DFT results

Al4 Ni3 in C2/m (-1% strain applied along the [010] axis) was studied in DFT-PBEsol, where its distance from Ni to its farthest first-shell neighbor equals 2.483 angstrom and its mean lateral strain ε_lat equals 0.357 %.
Hf1 O6 Pb2 Ti1 in R3m (biaxial ε∥ = +1%, (11-20) plane) was studied in DFT-PBEsol, where its strain perpendicular to the (11-20) plane equals -0.760 %.
MnNiB2P2 in Pm (+1.2% biaxial strain in the (010) plane) was studied in DFT-PBEsol, where its electronic DOS in a window of about ±0.2 eV centered on the Fermi energy equals 0.398 states/eV per atom, its spin polarization near the Fermi level equals -10.09 %, its maximum site-projected spin moment equals 1.528 μ_B, its strain energy equals 3.237 meV per atom and its mean in-plane stress σ∥ (positive = tensile) equals 4.057 GPa.
Hf2 K1 O6 Ti1 in Amm2 was studied in revTPSS, where its net magnetization equals 0.10 Bohr magnetons per atom.
Within PET-OMat-S (machine-learned potential), Ag2 Pb1 S4 Sn1 in C2/m is found to have an arithmetic mean of the Voigt and Reuss shear moduli of 17.03 GPa and a VRH Young's modulus of 46.63 GPa.
Within r2SCAN+D4, Cd1 Sb1 in Pbca is found to have a volume per atom of 29.0 Å3/atom. Experimentally, it has a volume of 28.46 Å³/atom (diffraction).
Li2 Nb1 O6 Ta1 in R3 (P = 2 GPa) was studied in DFT-PBE, where its calculated band-gap energy equals 3.46 eV.
Within DFT-PBE, Sc5Ga2N7 in R-3m (+0.5% biaxial strain in the (0001) plane) is found to have an electron effective mass of 0.39 m_e.
Mn1 Pt1 Sr1 in Imma was studied in SevenNet-0 (machine-learned potential) (remark: not the ground state), where its bulk modulus K equals 70 GPa.
rock-salt InN in Fm-3m (+0.75% strain applied along the [001] axis) was studied in MACE-MPA-0 (machine-learned potential) (remark: without LO-TO splitting), where its top zone-centre optical mode equals 222 cm-1. As measured, InN (F-43m) has a highest zone-centre phonon of 457 cm⁻¹ (film, Raman scattering).
Within MACE-MPA-0 (machine-learned potential), a two-dimensional (2D) nanosheet of Se2 Ta1 is found to have a lowest q = 0 optical phonon frequency ν_opt (minus sign if imaginary) of 130.2 cm-1.
Ga6 Nb1 W2 in C222 was studied in PET-MAD-S 1.6 (machine-learned potential) (remark: without LO-TO splitting), where its top zone-centre optical mode equals 260 cm-1.
IrCoNi2Si4 in Pm (+1.2% biaxial strain in the (001) plane) was studied in PET-OMat-S (machine-learned potential), where its strain energy equals 3.197 meV per atom and its mean in-plane stress σ∥ (positive = tensile) equals 3.342 GPa.
B20 MnSi (+2.4% [110] uniaxial strain, lateral dimensions fixed) was studied in DFT-PBEsol, where its ⟨dNN⟩ equals 2.275 angstrom, its shortest Si–neighbor distance in the first coordination shell equals 2.262 angstrom and its distance from Si to its farthest first-shell neighbor equals 2.828 angstrom.
C4 Ge1 Si4 Sn1 in R3m was studied in LAK, where its electronic DOS in a window of about ±0.2 eV centered on the Fermi energy equals 0.126 states/eV per atom.
Within DFT (LDA), rock-salt InSe in Fm-3m (remark: doubtful: it includes the strain energy of another functional's geometry) is found to have a ΔEf of -0.44 eV atom⁻¹. Measurements on InSe (phase not stated) find a formation enthalpy of -118 kJ/mol (powder, 298.15 K, uncertainty 13 kJ/mol, auxiliary data not documented, oxygen combustion calorimetry).
HfTiO4 in I-4m2 was studied in r2SCAN+rVV10, where its calculated Eg (direct) equals 2.830 eV.
B1 Fe1 Ni1 in Ima2 (P = 4 GPa) was studied in DFT-PBEsol, where its volume per atom equals 8.6 Å3/atom.
As2 Ca1 Cd2 in P-3m1 (ε_biax = -1.5% in the (0001) plane, all other strains zero) was studied in DFT-PBE, where its lowest q = 0 optical phonon frequency ν_opt (minus sign if imaginary) equals 65.37 cm-1.
Se2 Sn1 in I-42d was studied in PBE+D3, where its ΔEf equals -0.28 eV atom⁻¹. When Se2 Sn1 (P-3m1) is measured, the formation enthalpy is -124.7 kJ/mol (298 K).
Br2 Ge1 P2 Zn2 in C2 (lattice fixed to that of Zn2GeP2I2) was studied in DFT-PBE, where its ⟨dNN⟩ equals 2.361 angstrom and its average of the 3 shortest interatomic distances from the Br site equals 2.911 angstrom.
Within GFN1-xTB (tight binding), Ga4 N1 P3 in P-4m2 (applied [100]–[001] shear of +6.75%) is found to have a strain energy of 13.55 meV per atom and a τ of 3.223 GPa.
AgCuIn2 in Pmm2 was studied in MACE-MPA-0 (machine-learned potential), where its volume per atom equals 20.3 Å3/atom.
H1 O1 Sc1 in Fddd (P = 9 GPa) was studied in PET-OMAD-S (machine-learned potential), where its volume per atom equals 10.4 Å3/atom.